First-principles data

Formula	Space group	Case	lab value	Theory	Remark	Result
LiAgFeNi3O8	R3m, No. 160	-	-	DFT (PBEsol)	-	lattice parameter a 5.839 angstrom; c-axis length 14.07 angstrom; density 5.692 g cm⁻³; mean distance to the closest neighbouring atom 1.917 angstrom
stannous telluride (SnTe)	F-43m, No. 216	-	-	r2SCAN meta-GGA	-	E − E_rocksalt 309.1 meV atom⁻¹
SbNb2BiO10	Pm, No. 6	-	-	PET-OMAD-S (machine-learned potential)	-	cell volume per atom 14.1 Å3/atom
SiSn	F-43m	+1% uniaxial strain along [111]	-	PBE0	doubtful: the step to a band edge, which was taken from another method's bands, may not hold here	calculated minimum direct band gap 1.796 eV
delta3-molybdenum mononitride	-	-1.5% uniaxial deformation along [0001]	-	DFT (PBEsol)	-	density of states within about 0.4 eV of the Fermi energy 0.386 states/eV per atom; E_strain 4.527 meV atom⁻¹; uniaxial normal stress (compression negative) -9.813 GPa
Hf3TiS8	P-4m2	-	-	MACE-MPA-0 (machine-learned potential)	-	ΔH_f -1.21 eV per atom
niobium titanium silicide NbTi3Si4	Pmmm, No. 47	-1.5% (100) biaxial strain	-	DFT (PBE)	-	maximum first-shell bond length around silicon 2.887 angstrom; perpendicular strain ε_⊥ along the (100) normal 1.462 %
hafnium nickel silicide HfNiSi2	Pmn2_1, No. 31	+1.5% (001) biaxial strain	-	r2SCAN meta-GGA	-	density of states within about 0.2 eV of the Fermi energy 0.281 states/eV per atom
rutile titanium(IV) oxide	P4_2/mnm, No. 136	+2% uniaxial deformation along [001]	unstrained TiO2 (P42/mnm): electronic permittivity 6.34 (average over crystal directions); unstrained TiO2 (rutile, P42/mnm): refractive index 2.9 (larger of the two principal indices)	DFT (PBE)	-	lowest optical phonon frequency at Γ (imaginary shown as negative) -139.4 cm^-1; mean clamped-ion dielectric constant 8.090; n_∞ (orientational average) 2.844
MoSSe	-	two-dimensional structure	-	DFT (PBEsol)	-	lattice parameter a 3.203 angstrom; mean distance to the closest neighbouring atom 2.435 angstrom; thickness between the outermost atoms 3.225 angstrom; minimum first-shell distance around Se 2.512 angstrom; maximum first-shell bond length around selenium 2.512 angstrom
B1 aluminium nitride	-	-	AlN (P63mc): longitudinal speed of sound 11 km/s, Debye temperature 1150 K (298 K); AlN (wurtzite, P63mc): transverse speed of sound 6333 m/s	MACE-MPA-0 (machine-learned potential)	-	v_L (polycrystal) 11.52 km s⁻¹; transverse sound velocity v_t of the polycrystalline aggregate 7.357 km s⁻¹; θ_D from the mean sound velocity 1190 K
cadmium zinc selenide Cd3ZnSe4	Cm, No. 8	-	-	Stillinger-Weber (force field)	-	cell volume per atom 26.4 Å3/atom
cadmium diiodide (CdI2)	-	two-dimensional structure, ε_biax = -1% in plane	-	DFT (PBE)	-	electron band mass 0.49 m₀
Al-Mo-Co compound AlMoCo6	P-6m2, No. 187	-	-	SevenNet-l3i5 (machine-learned potential)	-	bulk modulus 211 GPa
lithium magnesium manganese oxide Li2MgMn3O8	R-3m, No. 166	-2.4% (0001) biaxial strain	Li2MgMn3O8 (P4332): net moment 0.643 μB/atom (roughly, at 1.8 K, by magnetisation measurements, on a polycrystal)	DFT (PBEsol)	-	magnetic moment 0.64 μB/atom
Ba2CaOsO6	Fm-3m	-	-	DFT (PBEsol)	-	density of states within about 0.2 eV of the Fermi energy 0.529 states/eV per atom; spin polarization near the Fermi level 63.99 %; max. atomic spin moment m_s 1.002 μB
GaAlNP	P3m1	+0.8% biaxial strain in the (0001) plane	-	DFT (PBE)	-	lowest optical phonon frequency at Γ (imaginary shown as negative) 76.30 cm^-1
Sr2RhO2S2	Imm2, No. 44	+1.5% uniaxial deformation along [001]	-	DFT (PBE)	-	cell volume per atom 18.8 Å3/atom
MgZn3O4	Pm	+0.75% biaxial strain in the (010) plane	-	DFT (PBEsol)	-	harmonic average of the effective mass of holes over crystal directions 0.618 m₀; E_strain 0.795 meV atom⁻¹; mean in-plane stress (negative in compression) 1.623 GPa
YInN2	R-3m	-	-	DFT (PBE)	-	lowest optical phonon frequency at Γ (imaginary shown as negative) 102.5 cm^-1
molybdenum vanadium sulfide MoVS4	-	two-dimensional structure, uniaxial ΔL/L_0 = +1.6% along the in-plane direction orthogonal to a shortest lattice vector	-	revPBE	-	WF 5.85 eV
Pt-Cu-Al compound PtCu4Al5	C2/m, No. 12	-	-	PET-OMat-S (machine-learned potential)	-	G_VRH 62.28 GPa; VRH Young's modulus 159.1 GPa
lithium copper hydride LiCuH2	R-3m, No. 166	C2/m starting geometry	-	DFT (PBE)	-	calculated minimum direct band gap 0.711 eV
copper indium selenide CuIn5Se8	P-42m, No. 111	-	-	DFT (PBE)	-	cell volume per atom 29.1 Å3/atom
Cd2SeTe	P3m1, No. 156	-	-	DFT (PBEsol)	-	elastic modulus C33 75.39 GPa; elastic modulus C44 11.77 GPa; ν (Hill average) 0.360; v_L (polycrystal) 3.336 km s⁻¹; transverse sound velocity v_t of the polycrystalline aggregate 1.559 km s⁻¹; θ_D from the mean sound velocity 166.2 K
InGaSb2	P3m1	-	-	DFT (PBE)	-	bulk modulus 39 GPa
Ga5NP4	R3m	-	-	MACE-MPA-0 (machine-learned potential)	without LO-TO splitting	highest phonon wavenumber at q = 0 (without LO–TO splitting) 528 cm^-1
Fe-Co-Mn compound FeCo2Mn2	I4/mmm, No. 139	-	-	DFT (PBE)	-	density 8.777 g cm⁻³; mean distance to the closest neighbouring atom 2.418 angstrom; lattice parameter a 2.460 angstrom; c-axis length 17.73 angstrom; ⟨d⟩ from the Mn site to its 12 NNs 2.471 angstrom
W2Mo2Se3STe4	-	sheet, +1.5% biaxial strain in its plane	-	DFT (PBE)	doubtful	electron affinity 4.38 eV
Ni4SiTi3	Pm, No. 6	-	-	PET-OMat-S (machine-learned potential)	-	bulk modulus 162 GPa
boron nitride (BN)	P-6m2, No. 187	initial structure: WC type	BN (hexagonal, P63/mmc): formation enthalpy -60.2 kcal/mol (298 K, fluorine combustion calorimetry)	rev-vdW-DF2	-	ΔH_f 1.17 eV per atom
magnesium cadmium gallium oxide MgCdGa4O8	F-43m, No. 216	-1% (001) biaxial strain	-	DFT (PBE)	-	cell volume per atom 11.3 Å3/atom